First-principles data

1. HfZr<sub>3</sub>N<sub>4</sub> (No. 187): PBEsol c<sub>33</sub> 549.9 GPa, c<sub>44</sub> 132.3 GPa, polycrystalline Poisson's ratio ν (Hill average) 0.245, longitudinal wave speed c<sub>L</sub> in a polycrystal 7.354 km/s, polycrystalline transverse sound velocity 4.272 km/s, θ<sub>D</sub> from the mean sound velocity 621.8 K
2. In<sub>4</sub>P<sub>3</sub>As (No. 160): PBEsol c<sub>33</sub> 119.0 GPa, c<sub>44</sub> 26.91 GPa, polycrystalline Poisson's ratio ν (Hill average) 0.291, Vickers hardness (empirical model) 4.659 GPa, longitudinal wave speed c<sub>L</sub> in a polycrystal 4.584 km/s, polycrystalline transverse sound velocity 2.486 km/s
3. InAlN<sub>2</sub> (No. 160): PBEsol c<sub>33</sub> 344.9 GPa, c<sub>44</sub> 61.20 GPa, polycrystalline Poisson's ratio ν (Hill average) 0.300, Vickers hardness (empirical model) 11.30 GPa, longitudinal wave speed c<sub>L</sub> in a polycrystal 6.913 km/s, polycrystalline transverse sound velocity 3.693 km/s
4. alpha-cesium bifluoride (No. 140): PBEsol c<sub>33</sub> 40.66 GPa, c<sub>44</sub> 6.62 GPa, maximum phonon frequency at Γ (simulation cell) 1760 cm⁻¹, polycrystalline Poisson's ratio ν (Hill average) 0.331, longitudinal wave speed c<sub>L</sub> in a polycrystal 2.882 km/s, polycrystalline transverse sound velocity 1.450 km/s
5. BaAlGeH (P3m1): PBEsol c<sub>33</sub> 63.19 GPa, c<sub>44</sub> 43.45 GPa, polycrystalline Poisson's ratio ν (Hill average) 0.190, longitudinal wave speed c<sub>L</sub> in a polycrystal 4.676 km/s, polycrystalline transverse sound velocity 2.894 km/s, θ<sub>D</sub> from the mean sound velocity 346.0 K
6. stannite copper zinc germanium sulfide: PBEsol c<sub>33</sub> 114.9 GPa, c<sub>44</sub> 50.06 GPa, polycrystalline Poisson's ratio ν (Hill average) 0.317, longitudinal wave speed c<sub>L</sub> in a polycrystal 5.457 km/s, polycrystalline transverse sound velocity 2.827 km/s, θ<sub>D</sub> from the mean sound velocity 358.2 K; vs measured: Debye temperature = 340 K (polycrystal, from elastic constants, from ultrasonic pulse-echo speeds of sound)
7. HfNb<sub>2</sub>CN<sub>2</sub> (No. 164): PBEsol c<sub>33</sub> 474.4 GPa, c<sub>44</sub> 217.0 GPa, ħω_p (directional average) 7.204 eV, intraband plasma frequency ω<sub>p</sub> (E ∥ ab) 7.384 eV, Drude ħω_p (c-axis component) 6.830 eV, direction-averaged ρλ 7.551 10⁻¹⁶ Ω m²
8. PtCuAl3 (P3m1): r2SCAN c<sub>33</sub> 317.6 GPa, c<sub>44</sub> 78.88 GPa, ħω_p (directional average) 5.364 eV, intraband plasma frequency ω<sub>p</sub> (E ∥ ab) 5.627 eV, Drude ħω_p (c-axis component) 4.795 eV, direction-averaged ρλ 16.82 10⁻¹⁶ Ω m²
9. In<sub>3</sub>AlP<sub>4</sub> (No. 156): PBEsol c<sub>33</sub> 141.5 GPa, c<sub>44</sub> 28.04 GPa, polycrystalline Poisson's ratio ν (Hill average) 0.292, Vickers hardness (empirical model) 5.145 GPa, longitudinal wave speed c<sub>L</sub> in a polycrystal 5.216 km/s, polycrystalline transverse sound velocity 2.825 km/s
10. GaAl2N3 (P3m1): PBEsol c<sub>33</sub> 424.4 GPa, c<sub>44</sub> 98.01 GPa, polycrystalline Poisson's ratio ν (Hill average) 0.258, Vickers hardness (empirical model) 17.26 GPa, longitudinal wave speed c<sub>L</sub> in a polycrystal 9.071 km/s, polycrystalline transverse sound velocity 5.183 km/s
11. w-aluminum nitride: LDA c<sub>33</sub> 370.6 GPa, c<sub>44</sub> 115.6 GPa, polycrystalline Poisson's ratio ν (Hill average) 0.255, longitudinal wave speed c<sub>L</sub> in a polycrystal 10.65 km/s, polycrystalline transverse sound velocity 6.114 km/s, θ<sub>D</sub> from the mean sound velocity 930.1 K; vs measured: C33 = 395 GPa (hexagonal, single crystal, 298 K), C44 = 124 GPa (wurtzite), Poisson's ratio = 0.23 (wurtzite, ceramic), longitudinal speed of sound = 10.4 km/s, transverse speed of sound = 6280 m/s (ceramic), Debye temperature = 1150 K (298 K)
12. LuRu<sub>2</sub>Si<sub>2</sub> (No. 139): PBEsol c<sub>33</sub> 258.8 GPa, c<sub>44</sub> 69.05 GPa, polycrystalline Poisson's ratio ν (Hill average) 0.302, longitudinal wave speed c<sub>L</sub> in a polycrystal 5.537 km/s, polycrystalline transverse sound velocity 2.948 km/s, θ<sub>D</sub> from the mean sound velocity 389.9 K
13. AlBP<sub>2</sub> (No. 160), +0.8% uniaxial deformation along [0001]: PBEsol c<sub>33</sub> 276.0 GPa, c<sub>44</sub> 60.74 GPa, ΔE vs. the undeformed cell 0.805 meV atom⁻¹, uniaxial stress σ (positive in tension) 2.060 GPa, polycrystalline Poisson's ratio ν (Hill average) 0.221, longitudinal wave speed c<sub>L</sub> in a polycrystal 8.808 km/s
14. Au<sub>2</sub>BiSn (No. 187): PBEsol c<sub>33</sub> 157.1 GPa, c<sub>44</sub> 22.08 GPa, polycrystalline Poisson's ratio ν (Hill average) 0.391, longitudinal wave speed c<sub>L</sub> in a polycrystal 3.068 km/s, polycrystalline transverse sound velocity 1.297 km/s, θ<sub>D</sub> from the mean sound velocity 151.4 K
15. rutile osmium dioxide, at 7.5 GPa: PBEsol c<sub>33</sub> 753.6 GPa, c<sub>44</sub> 100.3 GPa, polycrystalline Poisson's ratio ν (Hill average) 0.393
16. Sr<sub>2</sub>NCl (strontium nitride chloride) (No. 166): PBEsol c<sub>33</sub> 92.74 GPa, c<sub>44</sub> 30.17 GPa, polycrystalline Poisson's ratio ν (Hill average) 0.249, longitudinal wave speed c<sub>L</sub> in a polycrystal 4.810 km/s, polycrystalline transverse sound velocity 2.780 km/s, θ<sub>D</sub> from the mean sound velocity 325.7 K
17. RbLuS<sub>2</sub> (No. 166): PBEsol c<sub>33</sub> 91.45 GPa, c<sub>44</sub> 30.40 GPa, polycrystalline Poisson's ratio ν (Hill average) 0.238, longitudinal wave speed c<sub>L</sub> in a polycrystal 4.112 km/s, polycrystalline transverse sound velocity 2.412 km/s, θ<sub>D</sub> from the mean sound velocity 271.1 K
18. MgGeN<sub>2</sub> (magnesium germanium nitride) (No. 156), under biaxial strain of -3% in the (0001) plane: PBEsol c<sub>33</sub> 328.3 GPa, c<sub>44</sub> 45.00 GPa, ΔE vs. the undeformed cell 23.49 meV atom⁻¹, average of the two in-plane principal stresses (tension taken as positive) -10.81 GPa, polycrystalline Poisson's ratio ν (Hill average) 0.310, longitudinal wave speed c<sub>L</sub> in a polycrystal 7.625 km/s
19. CaRh<sub>2</sub>P<sub>2</sub> (No. 139): PBEsol c<sub>33</sub> 260.1 GPa, c<sub>44</sub> 79.87 GPa, polycrystalline Poisson's ratio ν (Hill average) 0.275, longitudinal wave speed c<sub>L</sub> in a polycrystal 6.210 km/s, polycrystalline transverse sound velocity 3.460 km/s, θ<sub>D</sub> from the mean sound velocity 462.0 K
20. Tl<sub>2</sub>CdCl<sub>4</sub> (No. 139): vdW-DF2 c<sub>33</sub> 41.76 GPa, c<sub>44</sub> 2.29 GPa, polycrystalline Poisson's ratio ν (Hill average) 0.384
21. HfTa<sub>3</sub>Al<sub>2</sub>C<sub>2</sub> (No. 156): PBEsol c<sub>33</sub> 322.7 GPa, c<sub>44</sub> 149.4 GPa, polycrystalline Poisson's ratio ν (Hill average) 0.225, longitudinal wave speed c<sub>L</sub> in a polycrystal 5.636 km/s, polycrystalline transverse sound velocity 3.358 km/s, θ<sub>D</sub> from the mean sound velocity 453.3 K
22. Na2HgO2 (I4/mmm): PBEsol c<sub>33</sub> 172.9 GPa, c<sub>44</sub> 13.50 GPa, polycrystalline Poisson's ratio ν (Hill average) 0.285, longitudinal wave speed c<sub>L</sub> in a polycrystal 3.627 km/s, polycrystalline transverse sound velocity 1.988 km/s, θ<sub>D</sub> from the mean sound velocity 265.0 K
23. TaV<sub>2</sub>CN<sub>2</sub> (No. 156): PBEsol c<sub>33</sub> 858.1 GPa, c<sub>44</sub> 198.0 GPa, ħω_p (directional average) 3.530 eV, intraband plasma frequency ω<sub>p</sub> (E ∥ ab) 4.228 eV, Drude ħω_p (c-axis component) 1.279 eV, direction-averaged ρλ 13.24 10⁻¹⁶ Ω m²
24. ScB<sub>2</sub>C<sub>2</sub> (No. 127): LDA c<sub>33</sub> 267.1 GPa, c<sub>44</sub> 70.48 GPa, polycrystalline Poisson's ratio ν (Hill average) 0.246, longitudinal wave speed c<sub>L</sub> in a polycrystal 10.36 km/s, polycrystalline transverse sound velocity 6.008 km/s, θ<sub>D</sub> from the mean sound velocity 968.1 K
25. alpha-cristobalite germanium dioxide (No. 92): PBE c<sub>33</sub> 41.82 GPa, c<sub>44</sub> 41.71 GPa, polycrystalline Poisson's ratio ν (Hill average) 0.085, longitudinal wave speed c<sub>L</sub> in a polycrystal 3.765 km/s, polycrystalline transverse sound velocity 2.536 km/s, θ<sub>D</sub> from the mean sound velocity 329.1 K; vs measured: GeO2 (amorphous, vitreous): Poisson's ratio = 0.197 (298 K); GeO2 (rutile, P42/mnm): longitudinal speed of sound = 8.56 km/s (298 K), transverse speed of sound = 4.85 km/s (polycrystal); GeO2 (tetragonal, P42/mnm): Debye temperature = 870 K
26. B<sub>2</sub>AsSb (No. 115), under biaxial strain of +1.2% in the (001) plane: PBEsol c<sub>33</sub> 215.4 GPa, c<sub>44</sub> 118.6 GPa, ΔE vs. the undeformed cell 3.438 meV atom⁻¹, average of the two in-plane principal stresses (tension taken as positive) 2.891 GPa, polycrystalline Poisson's ratio ν (Hill average) 0.153, longitudinal wave speed c<sub>L</sub> in a polycrystal 6.556 km/s
27. delta-Pd<sub>2</sub>Al<sub>3</sub>: PBEsol c<sub>33</sub> 270.2 GPa, c<sub>44</sub> 71.09 GPa, polycrystalline Poisson's ratio ν (Hill average) 0.283, longitudinal wave speed c<sub>L</sub> in a polycrystal 6.188 km/s, polycrystalline transverse sound velocity 3.404 km/s, θ<sub>D</sub> from the mean sound velocity 450.4 K
28. CaGeO3 (R-3c): PBEsol c<sub>33</sub> 78.43 GPa, c<sub>44</sub> 33.19 GPa, polycrystalline Poisson's ratio ν (Hill average) 0.302, longitudinal wave speed c<sub>L</sub> in a polycrystal 5.622 km/s, polycrystalline transverse sound velocity 2.993 km/s, θ<sub>D</sub> from the mean sound velocity 411.4 K; vs measured: CaGeO3 (cubic): longitudinal speed of sound = 8.15 km/s (polycrystal, sample density 4.87 g/cm3); CaGeO3 (perovskite, Pnma): transverse speed of sound = 4.59 km/s (isotropic aggregate)
29. MgCd<sub>2</sub>S<sub>3</sub> (No. 156): PBEsol c<sub>33</sub> 94.35 GPa, c<sub>44</sub> 15.39 GPa, polycrystalline Poisson's ratio ν (Hill average) 0.367, longitudinal wave speed c<sub>L</sub> in a polycrystal 4.594 km/s, polycrystalline transverse sound velocity 2.108 km/s, θ<sub>D</sub> from the mean sound velocity 245.1 K
30. CsBiSe<sub>2</sub> (No. 166): PBEsol c<sub>33</sub> 63.57 GPa, c<sub>44</sub> 23.24 GPa, polycrystalline Poisson's ratio ν (Hill average) 0.269, longitudinal wave speed c<sub>L</sub> in a polycrystal 3.110 km/s, polycrystalline transverse sound velocity 1.748 km/s, θ<sub>D</sub> from the mean sound velocity 180.4 K
31. D022 niobium trialuminide (No. 139): PBEsol c<sub>33</sub> 284.7 GPa, c<sub>44</sub> 110.0 GPa, polycrystalline Poisson's ratio ν (Hill average) 0.176, longitudinal wave speed c<sub>L</sub> in a polycrystal 7.812 km/s, polycrystalline transverse sound velocity 4.899 km/s, θ<sub>D</sub> from the mean sound velocity 642.0 K
32. ZrSiO4 (I41/amd), at 20 GPa: PBEsol c<sub>33</sub> 563.8 GPa, c<sub>44</sub> 114.1 GPa, polycrystalline Poisson's ratio ν (Hill average) 0.340, longitudinal wave speed c<sub>L</sub> in a polycrystal 9.561 km/s, polycrystalline transverse sound velocity 4.713 km/s, θ<sub>D</sub> from the mean sound velocity 728.2 K; vs measured: ZrSiO4 (I41/amd) at ambient pressure: C44 = 113.1 GPa (single crystal, 295 K, adiabatic); ZrSiO4 (zircon, I41/amd) at ambient pressure: C33 = 500.4 GPa (293 K, resonant ultrasound spectroscopy), Poisson's ratio = 0.25 (298 K), longitudinal speed of sound = 8.935 km/s (single crystal, 298 K, Hill average from single-crystal elastic constants, ultrasonic pulse), transverse speed of sound = 4.828 km/s (single crystal, 298 K, Hill average from single-crystal elastic constants, ultrasonic pulse), Debye temperature = 725 K (from elastic constants set iii)